According to BEEF-vdW, the Sr-Ru-Cu-Zn compound Sr2RuCuZn6 (C2/m, No. 12) (+3% biaxial strain in the (001) plane) has a volume of 22.5 Å³ per atom.
In experiments on VC (Fm-3m), the volume is 9.14 Å³/atom (diffraction). According to GFN1-xTB (tight binding), B1 VC has a volume of 8.8 Å³ per atom.
According to MACE-MPA-0 (machine-learned potential), AcLaBa2O4I2 (Amm2, No. 38) has a volume of 27.3 Å³ per atom.
According to SevenNet-l3i5 (machine-learned potential), BaSr4Ca4 (I4/mmm) has a volume of 49.8 Å³ per atom.
At the r²SCAN+D3(BJ) level, SbAsTe3 (C2/m, No. 12) shows a volume of 31.3 Å³ per atom.
At the r²SCAN level, the Zr-Os-Sn compound ZrOs2Sn (Fm-3m, No. 225) shows a volume of 17.0 Å³ per atom.
According to PET-OMAD-S (machine-learned potential), magnesium platinum boride (Mg2Pt4B) (Cmmm, No. 65) has a volume of 14.7 Å³ per atom.
In the lab, TlPbI3 (Cmcm) shows a volume of 40.81 Å³/atom (diffraction). According to PBEsol, thallium lead iodide (TlPbI3) (Cmcm, No. 63) has a volume of 39.7 Å³ per atom.
According to HSE06, Mg2PbSe2Te (Immm, No. 71) (+0.75% uniaxial strain along [001]) has a volume of 25.8 Å³ per atom.
At the r²SCAN level, Ir3InB (R-3m) shows a volume of 14.5 Å³ per atom.
As measured, unstrained TiSr2O4 (I4/mmm) has a volume of 13.58 Å³/atom (diffraction). At the rigid-ion Morse (force field) level, Ruddlesden-Popper TiSr2O4 (I4/mmm, No. 139) (+4.5% uniaxial strain along [110]) shows a volume of 14.2 Å³ per atom.
At the r²SCAN level, the Ta-Ir-Al compound Ta2IrAl3 (P63/mmc, No. 194) shows a volume of 15.3 Å³ per atom.
According to PBEsol, Tl2SrZn2S4 (C2/m) has a volume of 24.4 Å³ per atom.
At the r²SCAN+D3(BJ) level, hcp Ar (P63/mmc, No. 194) (remark: doubtful: two programs disagree under rVV10) shows a volume of 37.1 Å³ per atom.
Measurements on unstrained AuSn (P63/mmc) find a volume of 22.35 Å³/atom (diffraction). At the CHGNet 0.3.0 (machine-learned potential) level, delta-AuSn (P63/mmc) (-2% biaxial strain in the (0001) plane) shows a volume of 23.8 Å³ per atom.
According to SCAN+rVV10, BaLi2AsP (I4mm, No. 107) has a volume of 20.7 Å³ per atom.
At the r²SCAN level, ThSeF2 (Pmmn, No. 59) shows a volume of 17.4 Å³ per atom.
At the HSE06 level, Cd6S2SeTe3 (P3m1, No. 156) (-0.8% biaxial strain in the (10-10) plane) shows a volume of 30.6 Å³ per atom.
According to PBEsol, Ga5N3P2 (R3m) has a volume of 14.6 Å³ per atom.
According to MS1, Al4NP2As (P3m1, No. 156) (at 7.5 GPa) has a volume of 17.3 Å³ per atom.
At the PET-OMat-S (machine-learned potential) level, ZnHg4SeTe4 (Imm2) shows a volume of 34.1 Å³ per atom.
According to PET-OMat-S (machine-learned potential), Mo5Al2C3 (R-3m) has a volume of 12.8 Å³ per atom.
At the PET-OMat-S (machine-learned potential) level, Mn2LaSiN (Cmcm, No. 63) (-1.5% uniaxial strain along [100]) shows a volume of 14.7 Å³ per atom.
At the vdW-DF3-opt2 level, BaTa4C6 (P4/mmm) shows a volume of 15.0 Å³ per atom.